{"formula": "As2 Cd1 Sn1", "sg": "#166", "xc": "PBEsol", "vL (polycrystal) [km s⁻¹]": 3.978, "isotropic aggregate VS [km s⁻¹]": 2.028, "θD from the mean sound velocity [K]": 240.2, "observed": "As2 Cd1 Sn1 (I-42d): transverse speed of sound 2.06 km/s; As2 Cd1 Sn1 (chalcopyrite, I-42d): Debye temperature 228 K (ceramic, calorimetric, heat capacity)"}
{"formula": "Ge1 O3 Zr1", "sg": "#221", "case": "in the SnZrO₃ lattice", "xc": "MACE-MPA-0 (machine-learned potential)", "vL (polycrystal) [km s⁻¹]": 6.340, "isotropic aggregate VS [km s⁻¹]": 2.781, "θD from the mean sound velocity [K]": 381.7}
{"formula": "Nb1 Ta1", "sg": "#221", "case": "in the TaW lattice", "xc": "MACE-MPA-0 (machine-learned potential)", "vL (polycrystal) [km s⁻¹]": 4.879, "isotropic aggregate VS [km s⁻¹]": 1.604, "θD from the mean sound velocity [K]": 211.0, "observed": "unstrained Nb1 Ta1 (alloy, Im-3m): Debye temperature 260 K (calorimetric, low-temperature specific heat)"}
{"formula": "Fe1 Pt1", "sg": "#221", "xc": "EAM (force field)", "remark": "not the ground state", "vL (polycrystal) [km s⁻¹]": 4.446, "isotropic aggregate VS [km s⁻¹]": 1.984, "θD from the mean sound velocity [K]": 288.6, "observed": "Fe1 Pt1 (L1_0, P4/mmm): Debye temperature 340 K (correlated Debye model)"}
{"formula": "fcc Rh", "xc": "GFN1-xTB (tight binding)", "vL (polycrystal) [km s⁻¹]": 5.089, "isotropic aggregate VS [km s⁻¹]": 2.702, "θD from the mean sound velocity [K]": 371.1, "observed": "longitudinal speed of sound 6190 m/s, or 6.19 km/s (fcc, 293 K), transverse speed of sound 3470 m/s, Debye temperature 480 K (low-temperature value)"}
{"formula": "Cs1 Sb2", "sg": "#227", "xc": "PET-OMAD-S (machine-learned potential)", "vL (polycrystal) [km s⁻¹]": 3.159, "isotropic aggregate VS [km s⁻¹]": 1.780, "θD from the mean sound velocity [K]": 184.2}
{"formula": "CsCl-type HfCo", "xc": "CHGNet 0.3.0 (machine-learned potential)", "remark": "not the ground state", "vL (polycrystal) [km s⁻¹]": 3.605, "isotropic aggregate VS [km s⁻¹]": 1.161, "θD from the mean sound velocity [K]": 156.9}
{"formula": "Cu1 In5 O8", "sg": "#216", "xc": "MACE-MPA-0 (machine-learned potential)", "vL (polycrystal) [km s⁻¹]": 5.054, "isotropic aggregate VS [km s⁻¹]": 2.556, "θD from the mean sound velocity [K]": 355.2}